DFT results

| Formula | Space group | Case | Method | Remark | Result | lab value |
|---|---|---|---|---|---|---|
| Zr₆Cr₃Ir₂Au | #65 | - | HSE06 | - | electronic density of states near the Fermi level (within about 0.4 eV) 0.580 states/eV per atom; spin polarization P close to the Fermi level -29.22 %; maximum atom-resolved spin moment 3.368 Bohr magnetons | - |
| RbMg₄P₂As | #123 | - | r2SCAN | - | formation enthalpy -0.79 eV atom⁻¹ | - |
| NbAl₂ | #65 | - | LDA | - | calculated band gap 0.00 eV | - |
| Cu₂ZrBi₂ | #164 | - | PBEsol | without LO-TO splitting | highest-frequency Γ mode without LO–TO splitting 207 cm^-1 | - |
| ordered Ge₀.₆₂₅Si₀.₃₇₅ | #160 | ε_[112̄0] = +2.4%, uniaxial | PBEsol | - | energy difference ΔE with respect to the unstrained lattice 5.194 meV per atom; σ (uniaxial, tension positive) 3.161 GPa | - |
| antiperovskite Sr₃PbO | #221 | - | r2SCAN | - | unit-cell edge length a 5.167 angstrom; density 5.850 g cm⁻³; average nearest-neighbor distance ⟨dNN⟩ 2.798 angstrom; smallest first-neighbour distance of lead 3.654 angstrom; d_max from Pb to its first coordination shell 3.654 angstrom | a = 5.151 Å (cubic antiperovskite) |
| Tl3BO3 | P63/m | - | LDA | - | mean atomic volume 18.7 Å^3/atom | volume 20.09 Å³/atom (diffraction) |
| SnZn4Te5 | Imm2 | - | r2SCAN | - | direction-averaged hole mass mh (harmonic mean) 0.577 m_0 | - |
| VTiGe | P-62m | - | MACE-MPA-0 (machine-learned potential) | - | shear modulus (VRH average) 68.96 GPa; E_Hill 180.3 GPa; c11 232.3 GPa; c12 122.0 GPa; c13 116.9 GPa; c33 226.3 GPa | - |
| MgTiGa₂ | #123 | ε_[001] = +1.6%, uniaxial | PET-OMAD-S (machine-learned potential) | without LO-TO splitting | highest-frequency Γ mode without LO–TO splitting 309 cm^-1 | - |
| BiSbSTeSe | Cm | - | LDA | - | mean atomic volume 27.4 Å^3/atom | - |
| LT-ZrMo₂O₈ | - | ε_[001] = +1%, uniaxial | r2SCAN | - | lowest optical-branch frequency at the BZ center (negative for an imaginary mode) 32.72 cm^-1; mean electronic dielectric constant ε∞ 3.454; long-wavelength index of refraction (isotropic average) 1.859 | - |
| ScTiSnN | #186 | - | r2SCAN | - | electronic density of states near the Fermi level (within about 0.2 eV) 0.469 states/eV per atom | - |
| GaAl₂BN₄ | #156 | - | TPSS | - | formation enthalpy -0.91 eV atom⁻¹ | - |
| PtCuZn₄ | #12 | - | PBEsol | - | lowest optical-branch frequency at the BZ center (negative for an imaginary mode) 83.17 cm^-1; λ 0.416; mean free path of electrons at room temperature 10.78 nm | - |
| LaMnFeSi2 | I-4m2 | - | LAK | - | electronic density of states near the Fermi level (within about 0.2 eV) 0.602 states/eV per atom; spin polarization P close to the Fermi level -47.70 %; maximum atom-resolved spin moment 3.665 Bohr magnetons | - |